{"formula": "tetragonal InNa5S2", "sg": "No. 129", "xc": "r2SCAN+rVV10, for the best-conducting or the mean polarisation", "lowest plasmon resonance energy (max-conductivity or avg. polarization) [eV]": 2.52}
{"formula": "rhombohedral Ba2OCN2", "sg": "No. 166", "xc": "HSE06+D3", "computed energy band gap [eV]": 3.77}
{"formula": "tetragonal TiThBr8", "sg": "No. 82", "xc": "an independent-particle absorption spectrum (r2SCAN+rVV10, shifted to HSE06's gap)", "birefringence (λ = 589 nm)": 0.071, "index of refraction n for 589 nm light": 2.21, "computed absorption onset relative to the band gap [eV]": 0.05}
{"formula": "KIr2P2", "sg": "I4/mmm", "xc": "DFT (r2SCAN)", "r2SCAN electron-phonon resistivity at 300 K in the lowest-resistivity direction [μΩ-cm]": 15.53, "resistivity anisotropy ρ_max/ρ_min (r2SCAN)": 10.22, "ρph(77 K) from Ziman's formula with r2SCAN [μΩ-cm]": 3.09, "phonon-limited temperature coefficient of resistivity α (r2SCAN, 300 K) [% per K]": 0.38, "Drude relaxation time at 300 K [fs]": 17.6, "Drude plasma frequency calculated with r2SCAN [eV]": 3.54}
{"formula": "monoclinic Y2Se3Br", "sg": "No. 12", "xc": "DFT (r2SCAN)", "minimum CB to CB+1 separation ΔE_min around the CBM [eV]": 1.07, "minimum energy spacing between the highest and second-highest valence bands near the band edge [eV]": 0.12, "r2SCAN-calculated electron mass m*e in the lightest direction of the layer plane [m0]": 0.19, "ratio of maximum to minimum in-plane electron effective mass in r2SCAN": 67.0}
{"formula": "orthorhombic TiK2Te2Se", "sg": "No. 36", "xc": "r2SCAN+rVV10", "formation energy [eV per atom]": -1.17}
{"formula": "hexagonal PdH (palladium monohydride)", "sg": "No. 186", "xc": "linear response in r2SCAN", "electron-phonon coupling constant λ": 0.54}
{"formula": "cubic PdFe3", "sg": "No. 225", "xc": "DFT (PBE)", "mean atomic volume [Å³/atom]": 13.0, "expt.": "PdFe3 (Pm-3m): volume = 13.91 Å³/atom (diffraction)"}